| Formula | Space group | System | experiment | Theory | Computed band gap [eV] |
|---|---|---|---|---|---|
| W | Im-3m | +0.5% uniaxial strain along [111] | unstrained W (Im-3m): band gap = 0 eV (a metal, no gap) | optB86b-vdW | 0.0 |
| InAuLaGe2 | I-4m2, tetragonal | in the LaAuAgGe2 lattice | - | r2SCAN-L | 0.0 |